Calculated properties

ZrPtGe in F-43m by PET-OMat-S+D3(BJ) (machine-learned potential) -> polycrystalline longitudinal sound velocity 4.915 km s⁻¹, transverse sound velocity vt of the polycrystalline aggregate 2.452 km s⁻¹, θD^el 305.1 K
wurtzite magnesium sulfide in P6_3mc by DFT (PBEsol) -> B0 58 GPa [experiment: MgS (Fm-3m): bulk modulus = 78.9 GPa (powder, high-pressure equation of state)]
Ba2SrTi3O9 in P4/mmm, uniaxially strained by -1% along [001] by rigid-ion Morse (force field) -> strain energy 0.587 meV/atom, σ_uniaxial (tensile > 0) -1.497 GPa
Mg5ZnO6 in C2/m, -1.5% biaxial strain in the (010) plane by DFT (PBE) -> a-axis length 15.42 Å, lattice parameter b 3.039 Å, lattice constant c 5.141 Å, ρ_calc 4.136 g/cm³, average nearest-neighbour interatomic distance 2.092 Å, min. O–1NN distance 2.082 Å
Cu2CoAl in P-3m1 by DFT (r2SCAN) -> magnetization M 0.00 μB/atom
1T-HfS2 in P-3m1 by PBE+D3(BJ) (remark: without LO-TO splitting) -> ω_max(Γ) 333 cm-1 [experiment: highest zone-centre phonon = 340.2 cm⁻¹ (1T, 300 K, Raman scattering)]
ordered Zr0.25Ti0.75O2 in P-4m2, (110) biaxial strain, ε∥ = -3.6%, ε⊥ = 0 by DFT (PBE) -> strain energy 40.92 meV/atom, avg. in-plane stress (+ = tension) -15.23 GPa
YZr2Ni3Al3 in Imm2, -2.4% (001) biaxial strain by DFT (PBE) (remark: doubtful) -> strain energy 13.07 meV/atom
TiO2 (titanium dioxide) in Fd-3m, at 1.5 GPa by revPBE (remark: doubtful) -> orientationally averaged effective hole mass (harmonic average) 1.249 mₑ [experiment: TiO2 (anatase, I41/amd) at ambient pressure: hole mass = 0.8 m_e]
PtPd2IrSi4 in Pm by SevenNet-l3i5 (machine-learned potential) -> ΔEf -0.63 eV/atom
TiRhCu2Al8 in P422 by rSCAN -> mean density of states in a window of roughly ±0.4 eV centred on EF 0.452 states/eV per atom
Sc2Ni2SnTe in R3m, at 9 GPa by DFT (PBEsol) -> volume strain εV -6.892 %
ordered MgTe0.25Se0.75 in R3m, -1% (0001) biaxial strain by RPBE -> strain energy 1.430 meV/atom, avg. in-plane stress (+ = tension) -0.767 GPa
Fe3PtB4 in Pm, with the lattice vectors of Fe3CoB4 by DFT (PBEsol) -> mean density of states in a window of roughly ±0.2 eV centred on EF 0.697 states/eV per atom, spin polarisation in the vicinity of the Fermi level -71.93 %, maximum spin magnetic moment on a single atom 1.164 μB
SmVC2 in P6_3/mmc by DFT (PBE) -> mean atomic volume 12.8 Å^3/atom
Li4CSe6O in P31m by DFT (PBE) -> mean atomic volume 18.7 Å^3/atom